Simulation summary

| compound | symmetry | case | measured | theory | remark | result |
|---|---|---|---|---|---|---|
| fergusonite lanthanum niobate | No. 15 | Ni substitutional on Nb (Ni<sub>Nb</sub>), substituted fraction x = 1/4 | undoped LaNbO4 (monoclinic fergusonite, C2/c): band gap = 4.35 eV (powder, UV-vis diffuse reflectance) | HSE06 | - | calculated max. energy gap near E<sub>F</sub> 1.945 eV; calculated HOMO-LUMO gap 0.947 eV; total spin moment m<sub>s</sub> of the cell 5 μ_B; maximum local spin moment 2.152 μ_B |
| orthorhombic Ca<sub>2</sub>Sb<sub>2</sub>O<sub>7</sub> (calcium pyroantimonate) | No. 74 | Ir substitutional on Sb (Ir<sub>Sb</sub>) (site 1 of 2), substituted fraction x = 1/8 | undoped Ca2Sb2O7 (weberite, Imma): band gap = 3.9 eV | HSE06 | - | calculated max. energy gap near E<sub>F</sub> 2.289 eV; calculated HOMO-LUMO gap 2.289 eV; total spin moment m<sub>s</sub> of the cell 2 μ_B |
| Lu2Si2O7 | C2/m | Mo substituting for Si, 1 in 6 | undoped Lu2Si2O7 (C2/m): optical gap = 7.15 eV (10 K, exciton peak in synchrotron VUV luminescence excitation) | r2SCAN | doubtful | calculated max. energy gap near E<sub>F</sub> 2.892 eV |
| Ti2PtNiGe2 | P-4m2 | Si substituting for Ge, 1 in 8 | - | evGW0@PBEsol | - | calculated max. energy gap near E<sub>F</sub> 0.435 eV; calculated HOMO-LUMO gap 0.435 eV |
| tetragonal MgGeAs<sub>2</sub> (magnesium germanium arsenide) | No. 122 | Si substitutional on Ge (Si<sub>Ge</sub>), substituted fraction x = 1/8 | - | r2SCAN | - | calculated max. energy gap near E<sub>F</sub> 1.284 eV; calculated HOMO-LUMO gap 1.284 eV |
| hexagonal W<sub>2</sub>MoS<sub>4</sub>Se<sub>2</sub> | No. 187 | Bi substitutional on Mo (Bi<sub>Mo</sub>), substituted fraction x = 1/4 | - | HSE06+D3(BJ) | - | calculated max. energy gap near E<sub>F</sub> 0.359 eV; calculated HOMO-LUMO gap 0.000 eV |
| orthorhombic ordered In<sub>0.625</sub>Al<sub>0.375</sub>As | No. 16 | neutral Al antisite on the In site (Al<sub>In</sub>) (site 3 of 4), calculated in a cell of 32 atoms | - | evGW0@r²SCAN | - | calculated max. energy gap near E<sub>F</sub> 1.157 eV; calculated HOMO-LUMO gap 1.157 eV |
| ScIn3Ga4N8 | Pm | As substituting for N (site 8 of 8), 1 in 16 | - | PBEsol | - | calculated max. energy gap near E<sub>F</sub> 0.396 eV; calculated HOMO-LUMO gap 0.396 eV |
| perovskite YTiO<sub>3</sub> | - | - | band gap = 0.6 eV (single crystal, 4 K, absorption onset), ordered moment = 0.77 μB (powder, for Ti, low temperature, neutron diffraction) | HSE06 | - | calculated max. energy gap near E<sub>F</sub> 2.875 eV; calculated HOMO-LUMO gap 2.093 eV; maximum local spin moment 0.844 μ_B |
| orthorhombic K<sub>2</sub>H<sub>2</sub>AlOF<sub>5</sub> | No. 63 | Ge substitutional on Al (Ge<sub>Al</sub>), substituted fraction x = 1/4 | - | r²SCAN+rVV10 | doubtful: it relaxed to a cell whose proportions differ from the given one's by over 8% | calculated max. energy gap near E<sub>F</sub> 3.591 eV; calculated HOMO-LUMO gap 0.847 eV |
| tetragonal Zn<sub>3</sub>Ga<sub>2</sub>Ge<sub>3</sub>N<sub>8</sub> | No. 81 | - | - | r²SCAN+D3(BJ) | - | calculated max. energy gap near E<sub>F</sub> 1.846 eV; calculated HOMO-LUMO gap 1.846 eV |
| orthorhombic ScGaAlN<sub>3</sub> | No. 36 | neutral Sc self-interstitial (Sc<sub>i</sub>), calculated in a cell of 24 atoms | - | HSE06 | doubtful: a hybrid seldom loses a moment, so this one has probably kept a false state from its start | calculated max. energy gap near E<sub>F</sub> 1.307 eV; calculated HOMO-LUMO gap 0.000 eV; total spin moment m<sub>s</sub> of the cell 0.000 μ_B; maximum local spin moment 0.000 μ_B |
| chalcopyrite cadmium silicon arsenide | - | Mo substitutional on Cd (Mo<sub>Cd</sub>), with 25% molybdenum | undoped CdSiAs2 (I-42d): band gap = 1.6 eV | HSE06 | - | calculated max. energy gap near E<sub>F</sub> 0.607 eV; calculated HOMO-LUMO gap 0.607 eV |
| double perovskite cesium sodium yttrium chloride | - | - | - | HISS | - | calculated max. energy gap near E<sub>F</sub> 7.286 eV; calculated HOMO-LUMO gap 7.286 eV |
| epsilon-indium monoselenide | No. 187 | Bi substitutional on Se (Bi<sub>Se</sub>) (site 1 of 2), substituted fraction x = 1/16 | undoped InSe (P-6m2): band gap = 1.31 eV (4 K, near-band-edge photoluminescence peak) | HSE06 | - | calculated max. energy gap near E<sub>F</sub> 0.605 eV; calculated HOMO-LUMO gap 0.000 eV |
| chalcopyrite AGS | No. 122 | W substitutional on Ga (W<sub>Ga</sub>), substituted fraction x = 1/10 | undoped AgGaS2 (I-42d): band gap = 2.7 eV (300 K, thermal gap) | r2SCAN | - | calculated max. energy gap near E<sub>F</sub> 1.041 eV; calculated HOMO-LUMO gap 0.176 eV |
| tetragonal ordered Mg<sub>0.5</sub>Zn<sub>0.5</sub>O | No. 122 | neutral Mg vacancy (V<sub>Mg</sub>), (001)-oriented, in-plane biaxial strain of +0.75%, supercell size 32 atoms | Mg0.5Zn0.5O (alloy): band gap = 4.5 eV (film, metastable solid solution) | DD-RSH-CAM | doubtful | calculated max. energy gap near E<sub>F</sub> 2.494 eV; calculated HOMO-LUMO gap 2.494 eV |
| triclinic Bi<sub>3</sub>Sb<sub>3</sub>S<sub>2</sub>Te<sub>7</sub> | No. 1 | I substitutional on Te (I<sub>Te</sub>) (site 1 of 7), substituted fraction x = 1/14 | - | rVV10 | - | calculated max. energy gap near E<sub>F</sub> 0.391 eV; calculated HOMO-LUMO gap 0.000 eV |
| Mg2CdHgTe4 | P3m1 | Ga substituting for Hg, 1 in 4 | - | HSE06 | doubtful | calculated max. energy gap near E<sub>F</sub> 0.834 eV; total spin moment m<sub>s</sub> of the cell 0.500 μ_B; maximum local spin moment 0.121 μ_B |
| triclinic LiHFeAsO<sub>5</sub> | No. 2 | Cd substitutional on Li (Cd<sub>Li</sub>), substituted fraction x = 1/4 | - | r²SCAN+rVV10 | not the ground state | calculated max. energy gap near E<sub>F</sub> 1.162 eV; calculated HOMO-LUMO gap 0.000 eV |
| tetradymite-type Sb2SeTe2 | R-3m | As substituting for Sb, 3.85% As | undoped Sb2SeTe2 (R-3m): band gap = 0.34 eV (296 K, optical transmission) | TPSSh | doubtful: differences from other cells or methods may come from unequal k-meshes, smearings or other settings | calculated max. energy gap near E<sub>F</sub> 0.386 eV; calculated HOMO-LUMO gap 0.386 eV |
| Cs2KMoF6 | Fm-3m | neutral Cs interstitial, 30-atom cell | - | DD-PBE0 | - | calculated max. energy gap near E<sub>F</sub> 3.362 eV; calculated HOMO-LUMO gap 1.636 eV; total spin moment m<sub>s</sub> of the cell 8 μ_B; maximum local spin moment 2.001 μ_B |
| monoclinic GaAlSSe<sub>2</sub> | No. 9 | neutral Se vacancy (V<sub>Se</sub>) (next to 2 Al and 1 Ga), calculated in a cell of 30 atoms | - | LDA | - | calculated max. energy gap near E<sub>F</sub> 1.874 eV; calculated HOMO-LUMO gap 1.874 eV |
| ZrI2Cl | Amm2 | F substituting for Cl, 25% F | - | HISS | doubtful | calculated max. energy gap near E<sub>F</sub> 1.070 eV |
| orthorhombic KSc<sub>2</sub>F<sub>7</sub> | No. 65 | - | - | HSE06 | - | calculated max. energy gap near E<sub>F</sub> 8.279 eV; calculated HOMO-LUMO gap 8.279 eV |
| wurtzite-derived Mg<sub>2</sub>PN<sub>3</sub> | - | Au substitutional on P (Au<sub>P</sub>), with 25% gold | undoped Mg2PN3 (Cmc21): band gap = 5.3 eV (powder, N K-edge X-ray emission and absorption spectroscopy) | HSE06 | - | calculated max. energy gap near E<sub>F</sub> 2.338 eV; calculated HOMO-LUMO gap 1.313 eV; total spin moment m<sub>s</sub> of the cell 2 μ_B; maximum local spin moment 0.475 μ_B |
| MgO8Cl2 | P21/c | F substituting for O (site 4 of 4), 1 in 32 | - | DD-PBE0 | doubtful | calculated max. energy gap near E<sub>F</sub> 5.327 eV |
| tetragonal Sc<sub>2</sub>InAlN<sub>4</sub> | No. 123 | - | - | r2SCAN | - | calculated max. energy gap near E<sub>F</sub> 1.275 eV; calculated HOMO-LUMO gap 1.275 eV |
| rhombohedral SnSSe | No. 160 | - | SnSSe (alloy, P-3m1): band gap = 1.59 eV (nanostructure, diffuse reflectance) | GW (G0W0@PBEsol) | - | calculated max. energy gap near E<sub>F</sub> 1.199 eV; calculated HOMO-LUMO gap 1.199 eV |
| monoclinic Y<sub>2</sub>InAlN<sub>4</sub> | No. 6 | - | - | GW (G0W0@HSE06) | - | calculated max. energy gap near E<sub>F</sub> 2.018 eV; calculated HOMO-LUMO gap 2.018 eV |
| Rb2PdF2Cl2 | Cmmm | neutral Cl interstitial, 28-atom cell | - | HSE06 | doubtful | calculated max. energy gap near E<sub>F</sub> 1.348 eV |
| tetragonal ordered Sn<sub>0.375</sub>Si<sub>0.625</sub> | No. 115 | - | - | HSE06 | - | calculated max. energy gap near E<sub>F</sub> 0.730 eV; calculated HOMO-LUMO gap 0.730 eV |